Computed values

Formula, Space group, Case, Theory, Remark, Result, expt.
tetragonal LiBiF4, I41/amd, -, r2SCAN, -, electron effective mass 1.05 m_e, -
YSeF, P4/nmm, -, B3LYP, -, volume 22.0 Å³/atom, YSeF (Pnma): volume = 21.28 Å³/atom (diffraction)
rhombohedral CsLaIn2I6, R3, -, PET-OMAD-S+D3(BJ) (machine-learned potential), -, elastic constant C11 13.80 GPa; elastic constant C12 14.38 GPa; elastic constant C13 10.31 GPa; elastic constant C33 10.65 GPa; elastic constant C44 0.96 GPa, -
orthorhombic TaMoAu2, Cmmm, -, PET-OMAD-S (machine-learned potential), -, lowest optical phonon at the zone centre (negative if imaginary) 67.55 cm⁻¹, -
rhombohedral InAl5N4As2, R3, (0001) in-plane biaxial strain of +0.8%, r2SCAN, -, calculated smallest direct gap 1.887 eV, -
SrPdF6, Fm-3m, -, SevenNet-l3i5 (machine-learned potential), -, bulk modulus 50 GPa, -
Sr2Pd3, Immm, -, PET-OMat-S (machine-learned potential), -, volume 24.0 Å³/atom, -
trigonal ScSnTe3, P-31m, -, DD-r²SCANH, -, calculated band gap 0.91 eV, -
trigonal Al2BPAs2, P3m1, -, PET-MAD-S 1.6 (machine-learned potential), -, volume 19.1 Å³/atom, -
tetragonal MgAg2SnTe4, I-4, -, HSE06, -, lowest optical phonon at the zone centre (negative if imaginary) 30.83 cm⁻¹, -
tetragonal TaW2Mo5, I4/mmm, -, rMS-RPBEl, -, volume 15.9 Å³/atom, -
trigonal TiZr4S3Se7, P3m1, -, r²SCAN+D3(BJ), -, volume 24.0 Å³/atom, -
trigonal InGa2Al3P6, P3m1, -, PBEsol, doubtful, mean electronic relative permittivity 9.466; mean lattice thermal conductivity at 300 K 30.29 W/(m K); lattice thermal conductivity across the c axis at 300 K 36.69 W/(m K); lattice thermal conductivity along the c axis at 300 K 17.49 W/(m K); mean lattice thermal conductivity at 300 K with a single isotope of each element 30.67 W/(m K); long-wavelength refractive index (mean over directions) 3.077, -
trigonal In4B2As3Sb3, P3m1, -, TM, doubtful, density of states within about 0.4 eV of the Fermi level 0.221 states/eV per atom, -
monoclinic KNa3H2O2Cl2, Pm, -, MACE-MPA-0 (machine-learned potential), -, bulk modulus 22 GPa, -
rocksalt InAs, -, -4.5% strain applied along the [110] axis, r2SCAN, -, "density of states within about 0.2 eV of the Fermi level 0.504 states/eV per atom; mean Fermi velocity 7.893 10⁵ m/s; uniaxial stress, positive in tension -3.912 GPa", -